[DFT-r2SCAN] Ca3(SeO3)2Cl2 (space group C2/m): net magnetization = 0.00 Bohr magnetons per atom
[DFT-r2SCAN] CaNaBO₃ (space group C2/m): high-frequency relative permittivity = 2.70, frequency of the softest optical mode at the Brillouin-zone center = -91 cm⁻¹, wavenumber of the highest vibrational mode at the Brillouin zone center with TO–LO splitting = 1378 cm⁻¹
[a calculation of effective masses (r2SCAN on HSE06's structure, without spin-orbit coupling)] rhombohedral double perovskite TaBiBa₂O₆: hole effective mass in the lightest direction = 0.41 mₑ, effective hole mass mh* along the direction of largest mass = 0.54 mₑ, VB1–VB2 splitting at the VBM = 1.93 eV, smallest splitting between the lowest and next conduction bands near the conduction band minimum = 0.36 eV, minimum VB1–VB2 splitting over states near the VBM = 1.50 eV, energy separation between the CBM and the opposite-spin conduction band edge = 0.00 eV
[r2SCAN+rVV10, averaged at 300 K] ZnAs₂ (space group P2₁/c): direction-averaged hole mass = 0.31 mₑ [experiment: hole mass = 0.89 m_e (analysis of exciton-polariton optical spectra)]
[DFT-r2SCAN] RbCaH3 (space group Pm-3m): net magnetization = 0.00 Bohr magnetons per atom
[DFT-PBEsol] RuNiLu₂ (space group Fm3̄m), wavelength: 633, thickness: 10: average C_abs/V of a small sphere in water (λ = 700–1350 nm) = 6.3 μm² per μm³, ⟨ε2^inter⟩ (λ = 800–2500 nm) = 40.6
[DFT-PBEsol] PdAcGe₂Si (space group I4mm): enthalpy of formation = -0.75 eV atom⁻¹
[DFT-r2SCAN] NbLiK₂O₄ (space group P2₁): ion-clamped dielectric constant (r²SCAN) = 2.78
[DFT-r2SCAN] Al₂PtPd (space group Fm3̄m): mass density = 10.33 g/cc, E_hull (compound itself excluded from the hull) = 59 meV per atom, cohesion energy = 5.22 eV atom⁻¹, density of states at the Fermi energy = 0.30 per eV per atom
[r2SCAN with spin-orbit coupling] MgBi₂Tl₂Te₅ (space group P3m1): valence-band-edge spin splitting calculated with r²SCAN = 65 meV, Rashba parameter at the VBM (r2SCAN) = 1.87 eV Å, r2SCAN share of the spin texture along one axis near the VBM = 50 %, r²SCAN spin-splitting energy ΔE at the CBM = 86 meV, Rashba parameter at the conduction band minimum (r2SCAN) = 2.46 eV Å
[DFT-r2SCAN] HgBi₂Pb₂Se₅ (space group R3̄m): static dielectric constant = 76.0
[G0W0 from r2SCAN] ZnGeP2S6 (space group R3): minimum direct G0W0 band gap (r2SCAN starting point) = 3.38 eV, Eg,dir − Eg (G0W0 on r2SCAN) = 0.15 eV